Simulation summary

crystal, symmetry, case, method, remark, result, experimental value
WPd12, Im-3, "(001) surface, 11.0 Å film", DFT-HSE06, -, work function φ 4.9 eV, -
trigonal CoNi3Cu2(0001) surface, #164, 18.2 Å film, PET-OMat-S (machine-learned potential), -, surface energy per unit area 2.1 J/m², -
orthorhombic LaPSe, #62, -, r²SCAN+rVV10, -, E_f -1.7 eV per atom, -
Cu2HgSnS2Te2, Fmm2, -, DFT-HSE06, -, density of states within about 0.4 eV of the Fermi energy 0.031 states/eV per atom, -
hexagonal Nb2CN(11-20) surface, #194, 6.2 Å film, SevenNet-0 (machine-learned potential), -, surface energy per unit area 1.9 J/m², -
Ca8Mg5Zn, Cmmm, -, GAM, -, density of states within about 0.4 eV of the Fermi energy 0.792 states/eV per atom, -
orthorhombic TeS, #19, "neutral S-on-Te antisite (site 2 of 2), 32-atom cell, S-rich", DFT (LDA), doubtful: it includes the strain energy of another functional's geometry, E_form -0.1 eV, -
rhombohedral MgNiO3, #148, "neutral interstitial O, 40-atom cell", DFT-r2SCAN, -, largest displacement magnitude among host-lattice atoms 0.755 Å, -
orthorhombic ordered Ba0.25Sr0.75S, #65, -, DFT-HSE06, -, cell length a 8.679 Å; cell parameter along the b axis 12.27 Å; unit cell dimension c 4.335 Å, -
L21 TiCo2Al, -, -, DFT-r2SCAN, -, density of states within about 0.4 eV of the Fermi energy 0.350 states/eV per atom; spin polarization near the Fermi level 85.14 %; maximum local spin moment 0.807 μB, ordered moment 0.35 μB (for Co)
tetragonal TiAg4(100) surface, #87, 6.4 Å film, DFT-r2SCAN, -, surface energy per unit area 1.6 J/m², -
MoMnFeAl, F-43m, -, DFT-HSE06, -, density of states within about 0.2 eV of the Fermi energy 0.057 states/eV per atom, -
orthorhombic Ca4MgTeS4, #71, -, SevenNet-0 (machine-learned potential), doubtful: the cell and its end members may not have kept one structure, "energy of mixing ΔE_mix (reference states: Ca4MgS5 and Ca4MgTe5, both in space group Immm) 44.52 meV per atom", -
tetragonal Ni5GeSi, #123, "neutral Si-on-Ge antisite, 28-atom cell", BLYP, -, density of states within about 0.4 eV of the Fermi energy 0.423 states/eV per atom, -
orthorhombic ordered Hf0.7Zr0.3(100) surface, #71, 9.6 Å film, DFT-PBEsol, -, surface energy per unit area 1.7 J/m², -
monoclinic Zn2ZrF8(001) surface, #12, 12.8 Å film, PET-MAD-S 1.6 (machine-learned potential), -, surface energy per unit area 0.2 J/m², -